Q: What does DFT-PBEsol give for ScNbO4 (#12) (under biaxial strain of +2.4% in the (001) plane, other dimensions fixed) (remark: without LO-TO splitting)?
A: The maximum zone-center phonon frequency (no LO-TO splitting) is 823 cm⁻¹.

Q: What does BEEF-vdW give for Cs2NiO2 (I4/mmm)?
A: The average volume per atom is 28.4 Å^3/atom.

Q: What does OFR2 give for PdIn (#166)?
A: The average volume per atom is 17.2 Å^3/atom.

Q: What does hybrid DFT (HSE06) give for MgY2ScN (#123)?
A: The average volume per atom is 21.5 Å^3/atom.

Task: estimate the DFT (r2SCAN) result for brownmillerite-type Sr2In2O5 (+2% uniaxial strain parallel to [001]).
Answer: average volume per atom 15.7 Å^3/atom
Experimentally, unstrained Sr2In2O5 (Ima2) has a volume of 15.46 Å³/atom (diffraction).

Task: estimate the PBEsol+DMFT result for MnNi7 (Fm-3m) (-0.75% biaxial strain in the (001) plane).
Answer: largest lasting magnetic moment of any d shell in the paramagnetic regime 3.558 μB and largest instantaneous d-electron local moment 3.712 μB

Q: What does PET-OMat-S (machine-learned potential) give for Ba4MgTe5 (R-3m)?
A: The ΔE_f is -1.55 eV/atom.

Q: What does DFT (r2SCAN) give for CuAu-type InMg?
A: The average volume per atom is 22.7 Å^3/atom.
Measurements on it find a volume of 23.03 Å³/atom (diffraction).

Q: What does hybrid DFT (HSE06) give for MnCo2Ge (#225) (+1.6% uniaxial strain parallel to [111]) (remark: without LO-TO splitting)?
A: The maximum zone-center phonon frequency (no LO-TO splitting) is 279 cm⁻¹.

Task: estimate the PET-OMat-S (machine-learned potential) result for CoPdSn2 (#164).
Answer: elastic stiffness coefficient c44 72.91 GPa, Poisson's ratio (Hill) 0.329, longitudinal sound speed in the polycrystalline material 4.320 km/s, transverse elastic wave velocity in the polycrystal 2.183 km/s and Debye temperature from elastic constants 273.6 K

Q: What does DFT-PBEsol give for Ag3ZrF7 (#8)?
A: The ΔE_f is -2.18 eV/atom.

Q: What does M06-SX give for In2GaAlP4 (P3m1)?
A: The calculated band gap is 1.70 eV.
In the lab, Al0.25Ga0.25In0.5P (alloy, F-43m) shows a band gap of 2.25 eV (disordered alloy, at direct-indirect crossover composition).

Q: What does hybrid DFT (HSE06) give for PtAl6 (C2/m)?
A: The average volume per atom is 15.6 Å^3/atom.

Task: estimate the DFT-PBEsol result for NbWSbP (#44).
Answer: Poisson's ratio (Hill) 0.315, longitudinal sound speed in the polycrystalline material 5.270 km/s, transverse elastic wave velocity in the polycrystal 2.740 km/s and Debye temperature from elastic constants 351.6 K

Q: What does rVV10 give for WMo3Te8 (Imm2) (-1.5% biaxial strain in the (010) plane)?
A: The softest optical mode frequency at q = 0 (negative if unstable) is 22.55 cm⁻¹.

Q: What does HLE16 give for KBaSF (#129)?
A: The orientationally averaged electronic relative permittivity ε_r,∞ is 3.009, the n_∞ (orientational average) is 1.734 and the birefringence (n_e − n_o) is -0.064.

Q: What does DFT-PBEsol give for RuWCN (#31)?
A: The average volume per atom is 10.1 Å^3/atom.

Task: estimate the hybrid DFT (HSE06) result for Tl2SnPbS3 (#8).
Answer: calculated band gap 0.72 eV

Q: What does hybrid DFT (HSE06) give for Ba3Cu2AgO6 (#12)?
A: The ΔE_f is -1.50 eV/atom.

Q: What does hybrid DFT (HSE06) give for GeTi3C3Sn (#38) (remark: without LO-TO splitting)?
A: The maximum zone-center phonon frequency (no LO-TO splitting) is 627 cm⁻¹.

Q: What does DFT (r2SCAN) give for CsSc2F7 (#65)?
A: The cell length a is 6.512 Å, the lattice constant b is 11.10 Å, the cell length c is 4.116 Å, the crystallographic density D_x is 3.973 g cm⁻³, the average nearest-neighbor distance is 2.152 Å and the average distance from Sc to its 7 nearest neighbors is 2.093 Å.

Q: What does SevenNet-0 (machine-learned potential) give for BaRuNiAs2 (#119) (remark: doubtful: it relaxed to a cell whose proportions differ from the given one's by over 8%)?
A: The ΔE_f is -0.69 eV/atom.

Task: estimate the DFT (r2SCAN) result for Ag5BrI4 (I4/mmm) (+2% biaxial strain in the (110) plane).
Answer: cell length a 4.303 Å, cell length c 30.77 Å, crystallographic density D_x 6.572 g cm⁻³, average nearest-neighbor distance 2.957 Å, smallest first-neighbour distance of bromine 2.919 Å and maximum distance from Br to its first-shell neighbors 3.102 Å

Q: What does AM05 give for Ni6SnPb (#65)?
A: The average volume per atom is 12.7 Å^3/atom.